DFT results

cassiterite (SnO₂) by rVV10 -> elastic constant C33 363 GPa, elastic constant C44 82.8 GPa, elastic constant C66 178 GPa [experimental value: C33 449.6 GPa (cassiterite (rutile structure), 298 K), C44 103.1 GPa (cassiterite (rutile structure), 298 K), C66 207.4 GPa (cassiterite (rutile structure), 298 K)]
Ba1 Cu1 Dy2 O5 (space group Pnma) by BLYP -> static εr 24 [experimental value: static permittivity 14.9 (ceramic, at 10.56 GHz)]
rock-salt KF by r2SCAN -> highest Γ-point phonon frequency including LO-TO splitting 321 cm-1, zone-centre longitudinal optic mode frequency 321 cm-1 [experimental value: zone-centre LO phonon 330 cm⁻¹]
rhombohedral BiI₃ by PBEsol -> atomic volume 43 Å³/atom [experimental value: volume 42.23 Å³/atom (diffraction)]
L12 ScAl₃ by SCAN -> incompressibility 93 GPa [experimental value: bulk modulus 99 GPa (L1_2, 298 K)]
rock-salt BaS (space group Fm-3m) by r²SCAN+rVV10 -> static εr 13 [experimental value: static permittivity 11.3]
cubic CeO₂, r2SCAN-optimized structure by r²SCAN with independent particles and HSE06's gap -> electronic dielectric constant 5.74 [experimental value: electronic permittivity 5.31 (single crystal, transmissivity and reflectivity)]
magnesite (MgCO₃) by AM05 -> atomic volume 9 Å³/atom [experimental value: volume 9.32 Å³/atom (diffraction)]
A15 Cr3Ga (space group Pm-3n) by PBE -> atomic volume 12 Å³/atom [experimental value: volume 12.58 Å³/atom (diffraction)]
LaTi2Al20 (space group Fd-3m) by revTPSS -> magnetic moment per atom 0.0 μB per atom
hardystonite (Ca₂ZnSi₂O₇) by r2SCAN -> electronic dielectric constant 2.88
Be12 Ti1 (space group I4/mmm) by vdW-DF3-opt2 -> atomic volume 8 Å³/atom